How well do first-principles methods describe KEuGe2O6 (C2/c)?

### Volume
| source | value | notes |
|---|---|---|
| DFT-r2SCAN | 14.87 Å³/atom | calculated |
| lab | 14.78 Å³/atom | 293 K, diffraction |